crystal & symmetry & system & experiment & theory & volume per atom [A^3/atom] \\
\hline
WMo$_2$Se$_4$Te$_2$ & P3m1, no. 156 & uniaxial [11$\bar{2}$0] strain of +1.2% & - & r²SCAN+D3(BJ) & 22.9 \\
Na$_2$TlInBr$_4$ & P$\bar{1}$, no. 2 & - & - & PET-MAD-S 1.6 (machine-learned potential) & 31.9 \\
Lu2AsTe & P63/mmc & - & - & DFT-PBEsol & 24.2 \\
Pb6Se5Te & P-3m1 & - & - & DFT-r2SCAN & 30.3 \\
Ti$_2$Cr$_2$C$_3$ & C2/m, no. 12 & - & - & OFR2 & 10.4 \\
HfCrRuAl & F-43m & spins parallel & - & DFT-PBEsol & 15.1 \\
TlSe-type InGaTe2 & I4/mcm & -3% biaxial strain in the (100) plane & - & DFT-r2SCAN & 29.9 \\
GaO & Imm2, no. 44 & - & - & DFT (LDA) & 15.1 \\
CSe$_2$ & P4$_2$/mnm, no. 136 & - & - & rVV10 & 28.9 \\
Pt$_3$Ni$_3$Ge$_4$ & Cm, no. 8 & at 2.5 GPa & - & DFT-r2SCAN & 14.4 \\
AlPb2NbO6 & Amm2 & - & - & DFT-r2SCAN & 12.3 \\
AgGaTeS & I2$_1$2$_1$2$_1$, no. 24 & - & - & DFT-PBEsol & 25.0 \\
Nb$_3$NiO$_8$ & Cm, no. 8 & - & - & DFT-PBEsol & 12.9 \\
TiTe2 & P63mc & - & TiTe2 (P-3m1): volume 26.76 Å³/atom (diffraction) & r²SCAN+D3(BJ) & 27.5 \\
LiIrSi$_2$O$_6$ & R3, no. 146 & - & - & HISS & 8.4 \\
ordered InP$_{0.25}$As$_{0.25}$Sb$_{0.5}$ & Fmm2, no. 42 & - & - & PET-OMAD-S (machine-learned potential) & 30.5 \\